DFT results

SnHfO₄(100) surface [P-42₁m, tetragonal], slab thickness = 9.7 Å by HSE06@PBE → calculated smallest valence-to-conduction band gap at the same k-point 4.000 eV
1T-HfS₂ [P-3m1, trigonal], two-dimensional structure, 1L nanosheet by PBE0@PBE → calculated smallest valence-to-conduction band gap at the same k-point 3.822 eV
AlYO₃(11-20) surface [R-3c, rhombohedral], slab thickness = 5.3 Å by DFT (PBEsol) → calculated smallest valence-to-conduction band gap at the same k-point 4.093 eV
V₂YLaO₈ [I-4m2, tetragonal] by DFT (PBE) → calculated smallest valence-to-conduction band gap at the same k-point 2.995 eV
beta-Sn₃N₄ [P6₃/m, hexagonal] by HSEsol → calculated smallest valence-to-conduction band gap at the same k-point 1.314 eV [measured: Sn3N4 (Fd-3m): band gap 1.6 eV (powder, soft X-ray absorption and emission spectroscopy)]
Ge2N2O [Cc], (010) surface, 8.1 Å film by DFT (PBE) → calculated smallest valence-to-conduction band gap at the same k-point 1.794 eV
AgHF₂(11-20) surface [R-3m, rhombohedral], slab thickness = 5.6 Å by DFT (PBE) → calculated smallest valence-to-conduction band gap at the same k-point 2.036 eV
ordered Ga₀.₇₅Al₀.₂₅P₀.₂₅As₀.₇₅(11-20) surface [R3m, rhombohedral], slab thickness = 7.9 Å by DFT (PBEsol) → calculated smallest valence-to-conduction band gap at the same k-point 1.476 eV